Calculated properties

With PW91, we obtain for AuHf2(001) (I4/mmm) (5.8 Å film) (remark: doubtful: it includes the strain energy of another functional's geometry) a surface formation energy of 2.67 J m⁻².
With PET-OMat-S (machine-learned potential), we obtain for zinc blende GaN(110) (F-43m) (11.2 Å film) a surface formation energy of 1.74 J m⁻².
With DFT-HSE06, we obtain for cubic BiNa3(110) (8.1 Å film) (remark: doubtful: the step to a band edge, which was taken from another method's bands, may not hold here) a work function Φ of 3.85 eV.
Calculations on SSeSn (P3m1) with HSE06@PBE yield a theoretical maximum gap around the Fermi energy of 0.967 eV and a theoretical ε(lowest unoccupied) − ε(highest occupied) of 0.967 eV. Experimentally, SSeSn (alloy, P-3m1) has a band gap of 1.59 eV (nanostructure, diffuse reflectance).
Calculations on the (11-20) surface of In2PSb (P3m1) (6.6 Å film) with RPBE (remark: doubtful: it includes the strain energy of another functional's geometry) yield a surface formation energy of 0.27 J m⁻².
With vdW-DF-C09, we obtain for CrO4Ta(100) (Cmmm) (12.9 Å film) (remark: doubtful: it includes the strain energy of another functional's geometry) a surface formation energy of 1.88 J m⁻².
Calculations on the (100) surface of Si3C2Ge (Imm2) (9.6 Å film) with DFT-r2SCAN yield an ionization energy of 5.50 eV.
With DFT-PBEsol, we obtain for rock salt HfN(110) (Fm-3m) (7.9 Å film) a work function Φ of 3.68 eV. Experimentally, HfN (Fm-3m) has a work function of 3.7 eV.